formula & space group & case & experiment & functional & remark & result \\
\hline
ordered In0.625Al0.375As & R3m, #160 & - & - & HSE06 & - & calculated largest energy gap near the Fermi level 1.056 eV; calculated ε(lowest unoccupied) − ε(highest occupied) 1.056 eV \\
Sn3Si4Ge7 & Imm2, #44 & neutral Si antisite on the Sn site (site 1 of 3), 28-atom cell & - & r2SCAN0 & - & calculated largest energy gap near the Fermi level 1.403 eV; calculated ε(lowest unoccupied) − ε(highest occupied) 1.403 eV \\
GaSeS & P1 & As substituting for Se (3-fold site), 25% As & - & PBEsol & - & calculated largest energy gap near the Fermi level 0.316 eV; calculated ε(lowest unoccupied) − ε(highest occupied) 0.000 eV \\
ordered Sn0.2Si0.8 & Cm, #8 & Ge-for-Si substitution (site 2 of 5), 1 in 24 & - & HISS & - & calculated largest energy gap near the Fermi level 0.773 eV; calculated ε(lowest unoccupied) − ε(highest occupied) 0.773 eV \\
Al4GeSiO10 & Amm2, #38 & neutral O monovacancy (site 1 of 6), 48-atom cell & - & HLE17 & - & calculated largest energy gap near the Fermi level 3.249 eV; calculated ε(lowest unoccupied) − ε(highest occupied) 3.249 eV \\
GaAuS2 & Cc, #9 & Sn-for-Ga substitution, 1 in 8 & - & HSE06 & - & calculated largest energy gap near the Fermi level 0.757 eV; calculated ε(lowest unoccupied) − ε(highest occupied) 0.757 eV; net spin magnetic moment per cell 1 μB; max. atomic spin moment ms 0.179 μB \\
VNCl4 & P-1, #2 & neutral Cl antisite on the N site, 36-atom cell & - & HSE06+D3(BJ) & - & calculated largest energy gap near the Fermi level 2.527 eV; calculated ε(lowest unoccupied) − ε(highest occupied) 2.527 eV; net spin magnetic moment per cell 2 μB; max. atomic spin moment ms 1.882 μB \\
NaCl-type SnTe & - & Hf-for-Sn substitution, 1 in 16 & undoped SnTe (NaCl type, Fm-3m): band gap 0.3 eV & r2SCAN+rVV10 & - & calculated largest energy gap near the Fermi level 0.502 eV; calculated ε(lowest unoccupied) − ε(highest occupied) 0.000 eV \\
TlCsTe & P3m1, #156 & Hg-for-Tl substitution, 1 in 9 & - & evGW0@r2SCAN & doubtful & calculated largest energy gap near the Fermi level 1.122 eV \\
BaCuBiTe3 & P-1 & Ti substituting for Bi, 1 in 6 & - & r2SCAN+rVV10 & - & calculated largest energy gap near the Fermi level 0.631 eV; calculated ε(lowest unoccupied) − ε(highest occupied) 0.631 eV \\
GdSF & P4/nmm, #129 & neutral S monovacancy, 24-atom cell & undoped GdSF (P4/nmm): band gap 2.53 eV (optical absorption edge) & HSE06 & - & calculated largest energy gap near the Fermi level 1.998 eV; calculated ε(lowest unoccupied) − ε(highest occupied) 0.000 eV \\
paraelectric SnPS3 & - & Se-for-P substitution, 1 in 8 & - & rMS-RPBEl & doubtful: the cells may differ in a second way, such as a distortion that only some of them made, so their differences needn't come from the stated change & calculated largest energy gap near the Fermi level 1.341 eV; calculated ε(lowest unoccupied) − ε(highest occupied) 0.540 eV \\
Lu2MnSe4 & Fd-3m & S substituting for Se, 12.5% S & - & HSE06 & - & calculated largest energy gap near the Fermi level 1.777 eV; calculated ε(lowest unoccupied) − ε(highest occupied) 1.777 eV; net spin magnetic moment per cell 10 μB; max. atomic spin moment ms 4.566 μB \\
Sr6Sn2O & P21/c & neutral Sn vacancy, 36-atom cell & - & r2SCAN & - & calculated largest energy gap near the Fermi level 0.297 eV; calculated ε(lowest unoccupied) − ε(highest occupied) 0.000 eV \\
LaCa4B3O10 & Cm, #8 & S-for-O substitution (site 2 of 6), 10% S & - & HSE06 & - & calculated largest energy gap near the Fermi level 4.762 eV; calculated ε(lowest unoccupied) − ε(highest occupied) 4.762 eV \\
InMgSiN3 & Cc, #9 & Al-for-Si substitution, 1 in 8 & - & MS0 & - & calculated largest energy gap near the Fermi level 2.381 eV; calculated ε(lowest unoccupied) − ε(highest occupied) 0.000 eV \\
CdS & P1 & neutral S vacancy (site 2 of 6), 36-atom cell & undoped CdS (P63mc): band gap 2.42 eV & HSE06 & - & calculated largest energy gap near the Fermi level 2.305 eV; calculated ε(lowest unoccupied) − ε(highest occupied) 2.305 eV \\
Ca2H3Br & P-3m1 & neutral Br vacancy, 54-atom cell & - & DD-r2SCANH & - & calculated largest energy gap near the Fermi level 1.886 eV; calculated ε(lowest unoccupied) − ε(highest occupied) 1.886 eV; net spin magnetic moment per cell 1 μB; max. atomic spin moment ms 0.016 μB \\
tavorite-type FeSO4F & C2/c, #15 & Br-for-O substitution (site 1 of 2), 1 in 16 & - & r2SCAN & not the ground state & calculated largest energy gap near the Fermi level 1.459 eV; calculated ε(lowest unoccupied) − ε(highest occupied) 0.000 eV \\
OsSr2H6 & Fm-3m, #225 & neutral Os monovacancy, 72-atom cell & - & PBEsol & - & calculated largest energy gap near the Fermi level 2.375 eV; calculated ε(lowest unoccupied) − ε(highest occupied) 0.000 eV \\
MgCd2Se3 & Cm & - & - & HSE06 & - & calculated largest energy gap near the Fermi level 2.023 eV; calculated ε(lowest unoccupied) − ε(highest occupied) 2.023 eV \\
kyanite (Al2SiO5) & - & In-for-Al substitution (site 2 of 4), 1 in 8 & undoped Al2SiO5 (kyanite, P-1): band gap 9.4 eV (300 K, normal-incidence specular reflectance) & GW (G0W0 from HSE06) & - & calculated largest energy gap near the Fermi level 8.241 eV; calculated ε(lowest unoccupied) − ε(highest occupied) 8.241 eV \\
beta-MoMgO4 & - & Mn-for-Mo substitution (site 2 of 2), 1 in 4 & MoMgO4 (C2/m): optical gap 4.97 eV (the energy at which the edge's Urbach tails converge, from 100 to 500 K, by optical absorption, on a single crystal) & DD-r2SCANH & doubtful & calculated largest energy gap near the Fermi level 3.656 eV \\
Sn2Ti2ZrSe10 & - & nanosheet & - & r2SCAN & - & calculated largest energy gap near the Fermi level 0.575 eV; calculated ε(lowest unoccupied) − ε(highest occupied) 0.575 eV \\